Computed values

Task: estimate the DFT-LDA result for Cd3SeTe2 in P3m1 (-2.4% uniaxial strain along [0001]) (remark: without LO-TO splitting).
Answer: highest-frequency Γ mode without LO–TO splitting 191 cm⁻¹

Task: estimate the SevenNet-l3i5 (machine-learned potential) result for tetragonal Co2Ge2IrNi in P-4m2, no. 115 (remark: without LO-TO splitting).
Answer: highest-frequency Γ mode without LO–TO splitting 289 cm⁻¹

Task: estimate the SevenNet-0 (machine-learned potential) result for AlIn3O6 in R3 (remark: without LO-TO splitting).
Answer: highest-frequency Γ mode without LO–TO splitting 597 cm⁻¹

Task: estimate the DFT (PBE) result for tetragonal CuSi2Zr in P4/nmm, no. 129 (remark: without LO-TO splitting).
Answer: highest-frequency Γ mode without LO–TO splitting 349 cm⁻¹

Task: estimate the MACE-MPA-0 (machine-learned potential) result for tetragonal O2Sc2Se in I4/mmm, no. 139 (remark: without LO-TO splitting).
Answer: highest-frequency Γ mode without LO–TO splitting 533 cm⁻¹

Q: What does DFT (PBE) give for GaInAsBi in R3m (on the lattice of GaInAsSb) (remark: without LO-TO splitting)?
A: The highest-frequency Γ mode without LO–TO splitting is 236 cm⁻¹.

Q: What does DFT-LDA give for a two-dimensional crystal of InTe (indium(II) telluride) (remark: without LO-TO splitting)?
A: The highest-frequency Γ mode without LO–TO splitting is 212 cm⁻¹.

Q: What does PET-OMat-S (machine-learned potential) give for trigonal ordered Ta1.5Nb0.5CN in P3m1, no. 156 (remark: without LO-TO splitting)?
A: The highest-frequency Γ mode without LO–TO splitting is 644 cm⁻¹.

Task: estimate the DFT (PBEsol) result for CdZn3SO3 in Pm (-0.75% biaxial strain in the (001) plane) (remark: without LO-TO splitting).
Answer: highest-frequency Γ mode without LO–TO splitting 535 cm⁻¹

Q: What does r2SCAN meta-GGA give for a two-dimensional crystal of Bi2SSeTe (biaxially strained in plane by +0.75%) (remark: without LO-TO splitting)?
A: The highest-frequency Γ mode without LO–TO splitting is 224 cm⁻¹.

Task: estimate the PET-OMat-S (machine-learned potential) result for hexagonal AlCr4N3 in P6_3/mmc, no. 194 (remark: without LO-TO splitting).
Answer: highest-frequency Γ mode without LO–TO splitting 595 cm⁻¹

Q: What does DFT (PBEsol) give for LuNbO4 in P-4m2 (remark: without LO-TO splitting)?
A: The highest-frequency Γ mode without LO–TO splitting is 656 cm⁻¹.

Task: estimate the PBE+D3(BJ) result for Zn2NCl in P3m1 (+2% biaxial strain in the (0001) plane) (remark: without LO-TO splitting).
Answer: highest-frequency Γ mode without LO–TO splitting 589 cm⁻¹

Task: estimate the DFT (PBE) result for PbFCl-type lanthanum oxide chloride (remark: without LO-TO splitting).
Answer: highest-frequency Γ mode without LO–TO splitting 448 cm⁻¹

Q: What does DFT (PBEsol) give for wolframite-type nickel tungsten oxide (+1% axial strain in the [100] direction) (remark: not the ground state; without LO-TO splitting)?
A: The highest-frequency Γ mode without LO–TO splitting is 826 cm⁻¹.
Experiment gives unstrained NiWO4 (P2/c) a highest zone-centre phonon of 887 cm⁻¹ (powder, Raman scattering).

Task: estimate the DFT (PBE) result for L12 Fe3Ga in Pm-3m (remark: without LO-TO splitting).
Answer: highest-frequency Γ mode without LO–TO splitting 286 cm⁻¹

Task: estimate the PET-MAD-S 1.6 (machine-learned potential) result for rhombohedral ordered Sn0.125Ge0.125Si0.75 in R3m, no. 160 (pressure: 2 GPa) (remark: without LO-TO splitting).
Answer: highest-frequency Γ mode without LO–TO splitting 492 cm⁻¹

Task: estimate the DFT (PBE) result for CdMgZn2Se4 in P-42m (+2.4% biaxial strain in the (110) plane, other dimensions held) (remark: without LO-TO splitting).
Answer: highest-frequency Γ mode without LO–TO splitting 261 cm⁻¹

Q: What does r2SCAN meta-GGA give for trigonal MgSnN2 (magnesium tin nitride) in P3m1, no. 156 (at the lattice parameters of MgGeN2) (remark: without LO-TO splitting)?
A: The highest-frequency Γ mode without LO–TO splitting is 783 cm⁻¹.

Task: estimate the DFT (PBEsol) result for trigonal HfS6Zr2 in P-3m1, no. 164 (remark: without LO-TO splitting).
Answer: highest-frequency Γ mode without LO–TO splitting 324 cm⁻¹

Task: estimate the DFT (PBE) result for tetragonal ordered TiGa0.5Al0.5 in P4/mmm, no. 123 ((001) in-plane biaxial strain of +1.5%) (remark: without LO-TO splitting).
Answer: highest-frequency Γ mode without LO–TO splitting 296 cm⁻¹

Q: What does GFN1-xTB (tight binding) give for SiSn in C2/c (-1% biaxial strain in the (001) plane) (remark: without LO-TO splitting)?
A: The highest-frequency Γ mode without LO–TO splitting is 526 cm⁻¹.

Task: estimate the PET-OMat-S (machine-learned potential) result for B2 TiZn in Pm-3m (remark: without LO-TO splitting).
Answer: highest-frequency Γ mode without LO–TO splitting 225 cm⁻¹

Q: What does PET-OMat-S (machine-learned potential) give for hexagonal AgAu3BiIn in P-6m2, no. 187 (remark: without LO-TO splitting)?
A: The highest-frequency Γ mode without LO–TO splitting is 137 cm⁻¹.